When MnP4O11 (space group P-1) is calculated with r²SCAN+U, the volume is 13 Å³/atom. Experimentally, it has a volume of 12.91 Å³/atom (diffraction).

We ran r²SCAN on Bi2MnEu (space group I4/mmm) and found that its volume is 29 Å³/atom.

When Cr3CoLi4O8 (space group P2/m) is calculated with r²SCAN+U, the largest atomic moment is 2.40 μB, the magnetisation is 0.00 T and the lead of parallel spins over the best other order is -50 meV per magnetic atom.

When VCaO3 (space group P21/c) is calculated with r²SCAN+U, the largest atomic moment is 0.75 μB, the magnetisation is 0.00 T and the lead of parallel spins over the best other order is -2.6 meV per magnetic atom.

When NiCuK4S4 (space group P-1) is calculated with r²SCAN, the density is 2.66 g/cm³, the energy above competing phases is 34 meV/atom and the cohesive energy is 3.35 eV/atom.

When Hf2LuCsO6 (space group P-1) is calculated with r²SCAN+rVV10, the density is 7.33 g/cm³ and the energy above competing phases is 37 meV/atom.

We ran GGA-PBE on BeB2 (space group Cmcm) and found that its shear modulus is 162 GPa and its Young's modulus is 370 GPa. Experiment gives BeB2 (P6/mmm) a shear modulus of 154 GPa (ceramic, contains a small amount of Be2B, sample density 2.25 g/cm3).

When Lu2CrFeSi4 (space group Amm2) (no spin) is calculated with r²SCAN, the formation energy is -0.4 eV/atom.

We ran r²SCAN on Al3Th7 (space group P63mc) (treated as non-magnetic) and found that its density is 9.51 g/cm³, its cohesive energy is 5.35 eV/atom and its states at Fermi level is 1.168 per eV per atom.

When Ni13Li5O18 (space group C2/m) is calculated with r²SCAN+U, the net magnetic moment is 0.1 μB/atom.

We ran GGA-PBE on GdHO (space group Pnma) and found that its volume is 13 Å³/atom.

We ran r²SCAN+rVV10 on PdK2I4 (space group P4/mmm) and found that its calculated band gap is 0.9 eV.

We ran r²SCAN+rVV10 on IrCoFe2 (space group Fm-3m) and found that its net magnetic moment is 2.3 μB/atom.

We ran r²SCAN on Li2Mn2O3 (space group I-4m2) and found that its volume is 11 Å³/atom.

We ran DD-r²SCANH with spin-orbit coupling on double perovskite MgPb2TeO6 (space group Fm-3m) and found that its calculated band gap is 4.5 eV.

When CuZr4Mg2Li (space group P4/mmm) is calculated with r²SCAN, the formation energy is -0.1 eV/atom.

When TiBe (space group Pm-3m) is calculated with r²SCAN, the volume is 13 Å³/atom.

When Mn4AsCl5 (space group Pmm2) is calculated with r²SCAN+U+rVV10, the formation energy is -1.1 eV/atom.

When Mo2CaSrO6 (space group P21/m) is calculated with r²SCAN+U, the density is 5.54 g/cm³ and the energy above competing phases is 14 meV/atom.

We ran r²SCAN on La4AsTe3 (space group P63/mmc) and found that its shear modulus is 30 GPa and its Young's modulus is 77 GPa.

We ran r²SCAN on MnNiCuGe (space group F-43m) and found that its density is 8.31 g/cm³, its energy above competing phases is 94 meV/atom, its cohesive energy is 4.06 eV/atom and its states at Fermi level is 0.34 per eV per atom.

When CrNiF6 (space group R-3) is calculated with r²SCAN+U, the largest atomic moment is 1.77 μB, the magnetisation is 0.00 T and the lead of parallel spins over the best other order is -14.8 meV per magnetic atom.

When FeCuLuSrO5 (space group P4mm) (double counting: fixed, kelvin: 600) is calculated with PBEsol+DMFT at 600 K with a fixed double counting, the magnetic ions' share of the states at the poorer edge of the gap by DMFT, taken as 0 if there is no gap or a wide band sets it is 0.0 %.

We ran PBEsol+DMFT at 600 K on MnTlNaO4 (space group P-3m1) (double counting: following, kelvin: 600) and found that its magnetic ions' share of the states at the poorer edge of the gap by DMFT, taken as 0 if there is no gap or a wide band sets it is 0.0 %.

We ran r²SCAN on Na2SnF6 (space group P42/mnm) and found that its shear modulus is 18 GPa and its Young's modulus is 47 GPa.

We ran HSE on AlScO3 (space group R3c) and found that its calculated band gap is 6.7 eV.

When LaK3Sb2 (space group I-42d) is calculated with r²SCAN+rVV10, the calculated least direct gap is 1.50 eV.

We ran r²SCAN+rVV10 on FeCuOF3 (space group P21) and found that its net magnetic moment is 0.0 μB/atom.

We ran r²SCAN on RuKF5 (space group C2/m) and found that its largest altermagnetic splitting is 0.03 eV, its mean altermagnetic splitting is 0.007 eV and its lead of the best altermagnetic order over the best other is 0.8 meV per magnetic atom.

When Cs5Na3Br8 (space group Pmmm) is calculated with r²SCAN+rVV10, the density is 3.78 g/cm³, the energy above competing phases is 74 meV/atom and the cohesive energy is 3.08 eV/atom.

We ran DD-RSH-CAM with spin-orbit coupling on GaAlGe2Te2 (space group P-3m1) and found that its calculated excess of the least direct gap over the band gap by DD-RSH-CAM is 0.00 eV.

We ran HSE on CsNaTe (space group P4/nmm) and found that its calculated least direct gap is 2.89 eV.